Simulation summary

We ran r²SCAN on Sr₃HfGeO₇ (space group I4mm, No. 107) and found that its volume is 13.5 Å³/atom. When Pd₃Ga (space group P6₃/mmc, No. 194) is calculated with HSE, the volume is 14.7 Å³/atom. When Sc2VAsO8 (space group I-4) is calculated with HSE, the volume is 10.4 Å³/atom. When LiCN (space group Pmmn, No. 59) is calculated with r²SCAN, the volume is 11.9 Å³/atom. Experiment gives LiCN (Pnma) a volume of 17.69 Å³/atom (diffraction).